Calculations on F3 H2 N1 Zn2 (Pc) with DD-r2SCANH with spin-orbit coupling yield a smallest vertical gap relative to the band gap E_g, both from DD-r2SCANH of 0.05 eV.
In the lab, ZrNCl (R-3m) shows a smallest direct gap of 3.4 eV (at an unstated temperature, by optical absorption). Calculations on FeOCl-type ZrNCl with HSE yield a computed E_g^dir of 2.89 eV.
With HSE, we obtain for Ag1 Bi1 O1 Se1 (P4/nmm) a cell volume per atom of 19.0 Å3/atom.
With r²SCAN, we obtain for NaTmPb2 (I4/mmm) a cell volume per atom of 26.8 Å3/atom.
With r²SCAN, we obtain for intermetallic Mg2HgIn (I4/mmm) (ISPIN = 1) a ρ of 7.00 g/cm3, a cohesion energy of 1.73 eV/atom and a DOS at E_F of 0.34 per eV per atom.
Calculations on MgPd2Cd2 (I4/mmm) (wavelength: 633, thickness: 10) with GGA-PBEsol yield a yellowness (b*) of 11, a CIELAB chroma of 12, a flat-surface absorptance averaged over the solar spectrum of 26 %, a visible light transmission (VLT) at 10 nm film thickness of 46 %, a width of the hyperbolic energy window of 0.00 eV and an absolute reflectance anisotropy between polarizations at 633 nm of 9 points.
Calculations on Sr2GeS4 (P21/m) with r2SCAN+rVV10 yield a net spin moment of 0.00 Bohr magnetons per atom.
Calculations on ordered PtSe0.25S0.75 (I-42m) with r²SCAN yield a formation energy from the elements of -0.49 eV/atom.
Calculations on As2 Be1 Si2 (I41/amd) with PBEsol, at 300 K with vibrations yield a mean atomic volume at T = 300 K from the PBEsol functional with lattice vibrations of 19.16 Å3/atom.
Calculations on Zr2Te5 (Pmm2) with r2SCAN with spin-orbit coupling yield a mean spin-splitting energy ⟨ΔE⟩ at E_F (r²SCAN) of 70 meV.
With RPBE, we obtain for hafnium silicide (Hf2Si) (I4/mcm) (compare: elements) an E_g (RPBE) of 0.00 eV.
Calculations on cesium gold selenide (CsAuSe2) (P4/mbm) with evGW0 from PBE yield a minimum vertical QP gap in eigenvalue-only self-consistent GW with fixed W (evGW0) of 2.40 eV.